With r²SCAN, we obtain for Ga₃AlN₃As [Cm] (remark: without LO-TO splitting) an ω_max(Γ) of 603 1/cm.
With GGA-PBEsol, we obtain for AlWTi₂ [Fm3̄m] an electron-phonon coupling strength λ of 0.432 and an electron mean free path at 300 K of 3.628 nm.
Calculations on SrHfO3 [Cmcm] (+3% biaxial strain in the (001) plane, other dimensions held) with GGA-PBEsol (remark: without LO-TO splitting) yield an ω_max(Γ) of 703 1/cm.
Calculations on Al₅CuTa₂ [P4/mmm] (same cell size and shape as Mo₂CuAl₅) with r²SCAN yield a mean nearest-neighbour distance of 2.656 Å and an average nearest-neighbor distance at the 12-coordinate Ta site of 2.741 Å.
With rVV10, we obtain for V₂HfS₃Se₃ [P3m1] (same cell size and shape as HfSn₂S₃Se₃) a magnetic moment per atom of 0.26 μ_B/atom.
With r2SCAN+rVV10, we obtain for ordered Cd₀.₂₅Zn₀.₇₅Se₀.₅Te₀.₅ [R3m] an E_form of -0.60 eV per atom.
With r²SCAN, we obtain for Sn₆S₂SeTe₃ [C2/m] (remark: without LO-TO splitting) an ω_max(Γ) of 149 1/cm.
Experiment gives PtB (P63/mmc) a volume of 9.91 Å³/atom (diffraction). With HISS, we obtain for PtB [C2/m] an atomic volume of 11.3 A^3/atom.
Calculations on PtCu₂Ni [P4/mmm] with GGA-PBEsol yield an E_form of -0.06 eV per atom.
With HSE, we obtain for ordered Mg₀.₅Hg₀.₅S [P4̄m2] (under uniaxial strain of -3% in the [100] direction, other dimensions fixed) a calculated lowest direct bandgap of 1.980 eV.
With GGA-PBEsol, we obtain for Mg2CdHgSSe3 [Amm2] (remark: doubtful) a static dielectric constant of 10.9.
Calculations on AuPdTi [I4mm] (-1% biaxial strain parallel to (110)) with HSE yield a density of states within about 0.2 eV of the Fermi energy of 0.332 states/eV per atom, a Fermi-surface average of vF of 5.305 10⁵ m/s, an elastic strain energy of 3.721 meV/atom and a mean biaxial stress (tension positive) of -3.897 GPa.
Calculations on CaHOF [R3m] with WC yield an atomic volume of 13.4 A^3/atom.
With PBE0, we obtain for BiSAt [P2₁/m] (+3% uniaxial deformation along [100]) a calculated lowest direct bandgap of 2.758 eV.
With r2SCAN+D3(BJ)-ATM, we obtain for K2CaZrS4 [P2/m] an atomic volume of 24.4 A^3/atom.
With r²SCAN, we obtain for Ga₂AlZn₃Y₆ [Immm] a density of states within about 0.4 eV of the Fermi energy of 0.561 states/eV per atom.
With r²SCAN, we obtain for In₂GaP₂Bi [Cm] an average nearest-neighbor distance at the 4-coordinate Bi site of 2.820 Å.
With GGA-PBEsol, we obtain for Cu₆AlRh [P4/mmm] (remark: without LO-TO splitting) an ω_max(Γ) of 303 1/cm.
Calculations on Hf₂YN₃ [P3̄m1] (+2% uniaxial deformation along [0001]) with SevenNet-0 (machine-learned potential) yield an atomic volume of 12.6 A^3/atom.
Calculations on ordered Ga₀.₂Al₀.₈Sb [I4̄m2] with GGA-PBEsol yield a bulk elastic modulus of 53 GPa.
Calculations on InCuCaBa [R3m] with HSE yield a density of states within about 0.2 eV of the Fermi energy of 0.575 states/eV per atom and a Fermi-surface average of vF of 4.055 10⁵ m/s.
Calculations on Si5GeSn4 [I-4m2] (at 2 GPa) with HSE yield a volume strain εV of -2.728 %.
With r2SCAN+rVV10, we obtain for SnCaS₂ [P4/mmm] an atomic volume of 23.5 A^3/atom.
Calculations on Ti7TaC4 [R3m] with DFT-LDA yield a density of states within about 0.4 eV of the Fermi energy of 0.564 states/eV per atom.